At the GGA-PBEsol level, monoclinic Rb2BaZn2S4 in C2/m, no. 12 shows an E_f of -1.24 eV/atom.

At the N12 level, Ca4ZnPb2 in R-3m shows an E_f of -0.29 eV/atom.

At the SOGGA level, orthorhombic Mg2Zn5O7 in Imm2, no. 44 (Imm2 configuration, 48% heteroatomic pairs) (remark: doubtful: it includes the strain energy of another functional's geometry) shows an E_f of -1.76 eV/atom.

According to SevenNet-0+D3(BJ) (machine-learned potential), trigonal RbAgSiCl6 in P312, no. 149 has an E_f of -1.24 eV/atom.

According to r²SCAN, tetragonal Ba2Ga3Al4Ge in P-4m2, no. 115 has an E_f of -0.42 eV/atom.

At the GAM level, CaTcF6 in R-3 shows an E_f of -2.68 eV/atom.

At the r2SCAN+rVV10 level, Hg3ZnS2Se2 in Cmm2 (remark: doubtful: it includes the strain energy of another functional's geometry) shows an E_f of -0.38 eV/atom.

According to RPA@r2SCAN, rhombohedral RbScSSe in R3m, no. 160 has an E_f of -1.95 eV/atom.

According to MACE-MPA-0 (machine-learned potential), triclinic C3H7NO2 in P-1, no. 2 (remark: doubtful: it includes the strain energy of another functional's geometry) has an E_f of -0.62 eV/atom. In the lab, it shows a formation enthalpy of -517.1 kJ/mol.

According to GGA-PBEsol, monoclinic Li4NiPtSe4 in Cm, no. 8 has an E_f of -0.80 eV/atom.

At the OFR2 level, UOsB4 in Cmmm (remark: doubtful: it includes the strain energy of another functional's geometry) shows an E_f of -0.47 eV/atom.

At the GGA-PBEsol level, CuSnSb in F-43m shows an E_f of 0.03 eV/atom.

At the DFT-LDA level, Bi3Sb2Te2 in C2/m (remark: doubtful: it includes the strain energy of another functional's geometry) shows an E_f of 0.01 eV/atom.

At the r2SCAN+SOC level, rhombohedral Ga4BP5 in R3m, no. 160 shows an E_f of -0.36 eV/atom.

At the PET-OMat-S (machine-learned potential) level, orthorhombic TaNi3 in Pmmn, no. 59 shows an E_f of -0.36 eV/atom.

According to DFT-LDA, tetragonal LaPtAuCd2 in P4/nmm, no. 129 (remark: doubtful: it includes the strain energy of another functional's geometry) has an E_f of -0.54 eV/atom.

At the PET-OMat-S (machine-learned potential) level, trigonal LaAu2PdGa2 in P-3m1, no. 164 shows an E_f of -0.66 eV/atom.

According to PET-OMat-S (machine-learned potential), orthorhombic MnCo2Al2Ga2 in Fmm2, no. 42 has an E_f of -0.34 eV/atom.

According to MS1, orthorhombic Nb3PbC in Cmcm, no. 63 (remark: doubtful: it includes the strain energy of another functional's geometry) has an E_f of -0.24 eV/atom.

At the SevenNet-0 (machine-learned potential) level, orthorhombic Sc4TeS2 in Cmcm, no. 63 shows an E_f of -1.41 eV/atom.

According to WC, monoclinic Li2PbGeS3Se in Cm, no. 8 (remark: doubtful: it includes the strain energy of another functional's geometry) has an E_f of -0.85 eV/atom.

According to vdW-DF-C09, monoclinic LaScH2I4 in C2/m, no. 12 (remark: doubtful: it includes the strain energy of another functional's geometry) has an E_f of -1.67 eV/atom.

According to r²SCAN, orthorhombic LiMgLa2Ru2Si4 in C222, no. 21 has an E_f of -0.58 eV/atom.

According to r²SCAN, rhombohedral MnHg3S2Te2 in R-3m, no. 166 has an E_f of -0.22 eV/atom.

At the r²SCAN level, tetragonal Ca2In in I4/mmm, no. 139 shows an E_f of -0.40 eV/atom.

At the MACE-MPA-0 (machine-learned potential) level, tetragonal CoAlGe in P4/nmm, no. 129 shows an E_f of -0.36 eV/atom.

At the RPA@r2SCAN level, tetragonal LaRuGa3 in I4mm, no. 107 shows an E_f of -0.48 eV/atom.

At the GGA-PBEsol level, monoclinic ZrNi3Ge4 in Pm, no. 6 shows an E_f of -0.32 eV/atom.

At the rMS-RPBEl level, trigonal Mg4HfSiO8 in P3m1, no. 156 shows an E_f of -2.67 eV/atom.

According to HSE06+D3(BJ), trigonal HfPtSe2Te2 in P3m1, no. 156 (remark: doubtful: it includes the strain energy of another functional's geometry) has an E_f of -0.82 eV/atom.

According to HSE, hexagonal Ir2Si in P-62m, no. 189 (remark: doubtful: it includes the strain energy of another functional's geometry) has an E_f of -0.45 eV/atom.

According to rev-vdW-DF2, orthorhombic La2Ti2HfZrPt4 in C222, no. 21 has an E_f of -0.87 eV/atom.